Calculated properties

Task: estimate the r2SCAN+D3(BJ)+SOC result for As1 Br2 Ca3 I1 (P4/mmm, no. 123).
Answer: average volume per atom 30.7 Å³/atom

Task: estimate the r2SCAN meta-GGA result for Ag1 Au1 Mg1 Sr1 (R3m, no. 160).
Answer: average volume per atom 25.4 Å³/atom

Q: What does DFT-LDA give for Hf5Pd (P4/mmm)?
A: The average volume per atom is 19.6 Å³/atom.

Q: What does DFT (PBEsol) give for AgRhS2 (R-3m)?
A: The average volume per atom is 18.8 Å³/atom.

Q: What does PET-OMat-S (machine-learned potential) give for Heusler MnCo2Ge ((001) biaxial strain, ε = -3%)?
A: The average volume per atom is 11.5 Å³/atom.

Q: What does HSE06 hybrid DFT give for Sc2RuPt (P4/mmm) (+2% biaxial strain in the (100) plane)?
A: The average volume per atom is 17.3 Å³/atom.

Task: estimate the HSE06 hybrid DFT result for WMoVCrC2 (P4mm).
Answer: average volume per atom 10.8 Å³/atom

Q: What does r2SCAN meta-GGA give for Lu2 Sb1 Te1 (P4/mmm, no. 123)?
A: The average volume per atom is 27.7 Å³/atom.

Task: estimate the vdW-DF3-opt1 result for Se4 Si3 (Pbam, no. 55) (remark: doubtful: it relaxed to a cell whose proportions differ from the given one's by over 8%).
Answer: average volume per atom 21.0 Å³/atom

Q: What does DFT (PBEsol) give for MgCdZn2S4 (Cm)?
A: The average volume per atom is 21.3 Å³/atom.

Task: estimate the BEEF-vdW result for Al1 In1 Zr2 (I4/mmm, no. 139).
Answer: average volume per atom 20.9 Å³/atom

Task: estimate the DFT-LDA result for Ca6S5Se (C2/m) (-2% uniaxial strain along [100]).
Answer: average volume per atom 22.1 Å³/atom

Q: What does r2SCAN meta-GGA give for F6 Ga1 Sn1 Tl1 (P3, no. 143)?
A: The average volume per atom is 16.4 Å³/atom.

Q: What does r2SCAN+SOC give for lithium thioindate (P-4m2, no. 115)?
A: The average volume per atom is 22.7 Å³/atom.
Experimentally, LiInS2 (Pna21) has a volume of 22.43 Å³/atom (diffraction).

Task: estimate the r2SCAN meta-GGA result for Cl6 Hg1 Sn1 (R-3, no. 148).
Answer: average volume per atom 25.6 Å³/atom

Q: What does DFT (PBEsol) give for Pd3 Zr1 (I4/mmm, no. 139)?
A: The average volume per atom is 15.8 Å³/atom.
As measured, Pd3 Zr1 (P63/mmc) has a volume of 15.74 Å³/atom (diffraction).

Q: What does optB88-vdW give for Hf1 S4 Te1 (C2/m, no. 12)?
A: The average volume per atom is 23.8 Å³/atom.

Q: What does PET-OMAD-S+D3(BJ) (machine-learned potential) give for rhombohedral tricalcium silicate (R3m, no. 160) ((10-10) biaxial strain, ε = -1.2%)?
A: The average volume per atom is 13.0 Å³/atom.
In experiments on unstrained Ca3SiO5 (R3m), the volume is 13.10 Å³/atom (diffraction).

Q: What does DFT (PBEsol) give for K2Al2Se3S (P1)?
A: The average volume per atom is 32.5 Å³/atom.

Q: What does TM give for Cd2 Hf1 O6 Sn1 (R3, no. 146) ((0001) biaxial strain, ε = -3%)?
A: The average volume per atom is 12.3 Å³/atom.

Q: What does r2SCAN meta-GGA give for Ta3 W1 (P4/mmm, no. 123)?
A: The average volume per atom is 17.4 Å³/atom.

Q: What does r2SCAN meta-GGA give for Co1 Ir1 Ru1 Ta1 (Pmmm, no. 47)?
A: The average volume per atom is 13.8 Å³/atom.

Q: What does PET-OMat-S (machine-learned potential) give for scheelite-type lutetium orthovanadate?
A: The average volume per atom is 11.6 Å³/atom.
Experimentally, LuVO4 (I41/amd) has a volume of 12.80 Å³/atom (298 K, diffraction).

Task: estimate the PBEsol+D4 result for Al1 Au1 Se2 (I-42d, no. 122).
Answer: average volume per atom 23.4 Å³/atom